According to TPSS, Na3AlF6 (space group I4/mmm) (at 5 GPa) has an atomic volume of 13 Å³/atom. In the lab, Na3AlF6 (P21/c) at ambient pressure shows a volume of 11.74 Å³/atom (diffraction).
At the PET-OMat-S (machine-learned potential) level, cubic Cs3SO4H (space group #215) (+2% uniaxial deformation along [111]) shows an atomic volume of 25 Å³/atom.